Simulation summary

Calculations on Ti2CrCo (Fm-3m) with OFR2 yield an average DOS within approximately ±0.4 eV of the Fermi level of 0.989 states/eV per atom, a near-E_F spin polarization of -55.38 % and a largest on-site spin moment of 1.028 Bohr magnetons.

With optB88-vdW, we obtain for a B_Ga center (site 1 of 3) in Sc2In3Ga3N8 (P3m1) (1 of 12 replaced) (remark: doubtful: it includes the strain energy of another functional's geometry) an energy of substitution of 0.84 eV.

With r2SCAN, we obtain for a Nb_Ta^0 center in TaNbMo6 (P4/mmm) (32-site supercell, all Δμ = 0 relative to the elemental phases) a formation enthalpy of 0.12 eV.

Calculations on a V_Sb^0 center in Na2AgSbCl6 (R3) (40-site supercell, all Δμ = 0 relative to the elemental phases) with PBEsol (remark: doubtful) yield a formation enthalpy of 3.13 eV.

With PBEsol, we obtain for ZnHg3V4O14 (C2) an average electron effective mass of 1.81 m_0.

Calculations on SrHgPb (P6_3mc) with HSE06 yield a calculated band-gap energy of 0.00 eV.

Calculations on a neutral O vacancy (next to 2 Ga and 1 Ta) in GaTaO4 (I41md) (48-atom cell) with HSE06 yield a calculated widest gap in the density of states around E_F of 2.831 eV and a calculated HOMO-LUMO gap of 2.831 eV. As measured, undoped GaTaO4 (P2/c) has a band gap of 4.61 eV (powder, diffuse reflectance).

With PBEsol, we obtain for a V_As^0 center (site 5 of 6) in GaAlAs2 (P3m1) (48-site supercell, all Δμ = 0 relative to the elemental phases) (remark: doubtful) a formation enthalpy of 3.68 eV.

With MACE-MPA-0 (machine-learned potential), we obtain for IrNi5Zn4 (P4/mmm) a volume of 12.2 Å³/atom.

Calculations on an In_Ti center in CaTiGeO5 (C2/c) (1 of 4 replaced) with r²SCAN+D3(BJ)-ATM yield a net spin magnetic moment per cell of 1 Bohr magnetons and a largest on-site spin moment of 0.283 Bohr magnetons.

Calculations on a V_O^0 center (site 1 of 4) in RbLiCd3O4 (Cm) (27-atom supercell) with DD-PBE0 yield a calculated widest gap in the density of states around E_F of 2.548 eV and a calculated HOMO-LUMO gap of 2.548 eV.

Calculations on CuZnAs (F-43m) with LDA (remark: doubtful: it includes the strain energy of another functional's geometry) yield an enthalpy of formation of -0.03 eV per atom.

With PBEsol, we obtain for Hg2Zn2STe3(010) surface (Cm) (slab thickness = 10.8 Å) an E_vac − E_CBM of 4.29 eV.

Calculations on a V_Ni^0 center (site 1 of 3) in Y2Ni4ZnAs3 (P-4m2) (30-site supercell, all Δμ = 0 relative to the elemental phases) with PBEsol yield a formation enthalpy of 0.79 eV.

Calculations on MgHg2Zn2Te5(100) surface (I-4m2) (slab thickness = 8.9 Å) with HSEsol yield an E_vac − E_CBM of 3.85 eV.

With r2SCAN, we obtain for TiCuAl2 (P1) an average DOS within approximately ±0.4 eV of the Fermi level of 0.608 states/eV per atom.